{"compound": "titanium sulfide TiS2", "space_group": "#164", "system": "+1.5% uniaxial deformation along [11-20]", "method": "GFN1-xTB (tight binding)", "remark": "doubtful: it relaxed to a cell whose proportions differ from the given one's by over 8%", "volume per atom [Å3/atom]": 17.5, "experiment": "unstrained TiS2 (P-3m1): volume 18.96 Å³/atom (diffraction)"}
{"compound": "Y2Se2HI", "space_group": "#25", "system": "biaxially strained by +1.5% in the (010) plane", "method": "PBEsol", "strain energy Es [meV atom⁻¹]": 2.718, "half-trace of the in-plane stress tensor (compression negative) [GPa]": 1.303}
{"compound": "antifluorite Mg2Pb", "system": "+3% strain along [001], no Poisson relaxation", "method": "PW91", "DOS within ~0.2 eV of EF [states/eV per atom]": 0.116, "strain energy Es [meV atom⁻¹]": 4.426, "longitudinal stress in uniaxial tension (+) or compression (−) [GPa]": 1.487}
{"compound": "indium aluminum phosphide InAlP2", "space_group": "#156", "system": "biaxially strained by +1% in the (0001) plane", "method": "PBE+D3", "volume per atom [Å3/atom]": 23.5}
{"compound": "Pb7GeO8", "space_group": "#8", "method": "HSE06@PBE", "calculated energy band gap [eV]": 1.98}
{"compound": "2H-CuGaO2", "method": "MACE-MPA-0 (machine-learned potential)", "compression modulus [GPa]": 131, "experiment": "CuGaO2 (delafossite, R-3m): bulk modulus 202 GPa (powder)"}
{"compound": "Ba2SrTi3O9", "space_group": "Cmmm", "system": "at 20 GPa", "method": "rigid-ion Morse (force field)", "volume per atom [Å3/atom]": 11.4}
{"compound": "CuPt-ordered GaAlAs2", "space_group": "R3m", "method": "r2SCAN", "lowest ω_opt(Γ) (< 0 if imaginary) [cm⁻¹]": 68.60}
{"compound": "KLaZrTiO6", "space_group": "I-4", "system": "+3% biaxial strain in the (001) plane, other dimensions held", "method": "r2SCAN", "calculated lowest direct bandgap [eV]": 2.793}
{"compound": "strontium titanium manganese oxide Sr2TiMnO6", "space_group": "#123", "method": "HSE03", "remark": "not the ground state", "largest on-site spin moment [μ_B]": 2.771}
{"compound": "tantalum niobium nitride Ta2Nb3N5", "space_group": "#71", "method": "LAK", "remark": "doubtful", "DOS within ~0.2 eV of EF [states/eV per atom]": 0.314}
{"compound": "indium gallium aluminum nitride InGa3Al2N6", "space_group": "#156", "method": "PBE0@PBE", "calculated lowest direct bandgap [eV]": 2.840}